Computed values

Within r²SCAN, a neutral aluminum-site vacancy (V$_{\mathrm{Al}}$) (5-fold site) in La$_2$Zn$_4$GaAl$_3$ (space group P-4m2) (30 atoms per supercell) is found to have a DOS within ~0.4 eV of E$_F$ of 0.375 states/eV per atom.
Within r2SCAN+SOC, boron on the carbon site (B$_{\mathrm{C}}$) (site 1 of 2) in Zr$_8$Al$_2$C$_3$N$_3$ (space group P-3m1) (1-in-9 replacement) is found to have a DOS within ~0.4 eV of E$_F$ of 0.283 states/eV per atom.
MgPdAg4Au2 (space group Fmmm) was studied in r2SCAN-L, where its DOS within ~0.4 eV of E$_F$ equals 0.326 states/eV per atom.
Within r2SCAN+D3(BJ), a neutral tellurium-site vacancy (V$_{\mathrm{Te}}$) (next to 3 Zr) in ZrTiSe$_2$Te$_2$ (space group P3m1) (24 atoms per supercell) is found to have a DOS within ~0.4 eV of E$_F$ of 0.519 states/eV per atom.
Within HSE, Zr$_2$InAl (space group I-4m2) is found to have a DOS within ~0.4 eV of E$_F$ of 0.389 states/eV per atom.
Within r²SCAN, Zr substituting for Hf (site 1 of 3) in Hf5Rh4Zn (space group P4/mmm) (1 in 20) is found to have a DOS within ~0.4 eV of E$_F$ of 0.712 states/eV per atom.
Co substituting for Ru in YRuP (space group P-62m) (1 in 9) was studied in GGA-PBEsol, where its DOS within ~0.4 eV of E$_F$ equals 0.389 states/eV per atom.
When Fe4As2O11 (P-1) is measured, the ordered moment is 3.34 μB (for Fe, neutron powder diffraction). angelellite (Fe$_4$As$_2$O$_{11}$) (space group P-1) was studied in GGA-PBEsol (remark: not the ground state; doubtful: the moment doesn't fit the electron count, so bands are partly filled on this k-mesh), where its DOS within ~0.4 eV of E$_F$ equals 0.477 states/eV per atom, its spin polarization around the Fermi energy equals -49.49 % and its maximum local spin moment equals 3.785 Bohr magnetons.
NbVSb$_4$ (space group Cm) was studied in optB88-vdW, where its DOS within ~0.4 eV of E$_F$ equals 0.355 states/eV per atom.
A neutral B interstitial in Sr3Mg2In9 (space group C2/m) (28-atom cell) was studied in r²SCAN, where its DOS within ~0.4 eV of E$_F$ equals 0.328 states/eV per atom.
Within GGA-PBEsol, a neutral Sn vacancy (site 2 of 2) in GeSiCSn (space group Pm) (32-atom cell) is found to have a DOS within ~0.4 eV of E$_F$ of 0.225 states/eV per atom.
Within r2SCAN+D3(BJ)-ATM, germanium on the tellurium site (Ge$_{\mathrm{Te}}$) in PtTe$_2$ (space group P-3m1) (1-in-18 replacement) is found to have a DOS within ~0.4 eV of E$_F$ of 0.318 states/eV per atom.
Pb substituting for Bi in Pd2AuBi (space group Fm-3m) (1 in 8) was studied in HSE03, where its DOS within ~0.4 eV of E$_F$ equals 0.266 states/eV per atom.
A neutral yttrium-site vacancy (V$_{\mathrm{Y}}$) (site 1 of 2) in CaY$_3$Si$_8$ (space group P-4m2) (24 atoms per supercell) was studied in BEEF-vdW, where its DOS within ~0.4 eV of E$_F$ equals 0.326 states/eV per atom.
A neutral La interstitial in LaAuSi (space group P63/mmc) (24-atom cell) was studied in HSE, where its DOS within ~0.4 eV of E$_F$ equals 0.371 states/eV per atom.
Lithium on the magnesium site (Li$_{\mathrm{Mg}}$) in MgNi$_2$In (space group P4/mmm) (1-in-8 replacement) was studied in HSE (remark: doubtful: it relaxed to a cell whose proportions differ from the given one's by over 8%), where its DOS within ~0.4 eV of E$_F$ equals 0.397 states/eV per atom.
Within GGA-PBEsol, TiAu$_3$Zn$_3$ (space group R-3) is found to have a DOS within ~0.4 eV of E$_F$ of 0.570 states/eV per atom, a spin polarization around the Fermi energy of 13.16 %, a Hill shear modulus of 40.44 GPa, a Young's modulus (Voigt–Reuss–Hill average) of 110.0 GPa, a C11 of 179.0 GPa and a C12 of 103.9 GPa.
Mercury on the aluminum site (Hg$_{\mathrm{Al}}$) in Ni$_5$Al (space group P-62m) (1-in-6 replacement) was studied in r²SCAN, where its DOS within ~0.4 eV of E$_F$ equals 1.066 states/eV per atom, its spin polarization around the Fermi energy equals -59.58 % and its maximum local spin moment equals 0.610 Bohr magnetons.
Within r²SCAN, Sc$_4$FeIn$_3$ (space group P4/mmm) is found to have a DOS within ~0.4 eV of E$_F$ of 0.634 states/eV per atom and a maximum local spin moment of 2.406 Bohr magnetons.
Within N12, a neutral Ge vacancy (4-fold site) in La2NbIr4Ge3 (space group P-4m2) (30-atom cell) is found to have a DOS within ~0.4 eV of E$_F$ of 0.672 states/eV per atom.
Within HSE, a neutral Pd vacancy (next to 8 Au, 2 Mg and 2 Pd) in Mg2Pd5Au5 (space group C2/m) (36-atom cell) is found to have a DOS within ~0.4 eV of E$_F$ of 0.264 states/eV per atom.
Within GGA-PBEsol, Sc$_3$Pt$_2$Zn$_9$ (space group C2/m) is found to have a DOS within ~0.4 eV of E$_F$ of 0.482 states/eV per atom.
Within HSE, La$_2$RuNi$_3$Si$_4$ (space group P-4m2) is found to have a DOS within ~0.4 eV of E$_F$ of 0.330 states/eV per atom, a Hill shear modulus of 83.84 GPa, a Young's modulus (Voigt–Reuss–Hill average) of 208.1 GPa, a C11 of 262.2 GPa, a C12 of 71.22 GPa and a C13 of 92.26 GPa.
Vanadium on the iron site in L12 FePd$_3$ (space group Pm-3m) (1-in-8 replacement) was studied in BEEF-vdW, where its DOS within ~0.4 eV of E$_F$ equals 1.079 states/eV per atom, its spin polarization around the Fermi energy equals -36.64 % and its maximum local spin moment equals 3.344 Bohr magnetons.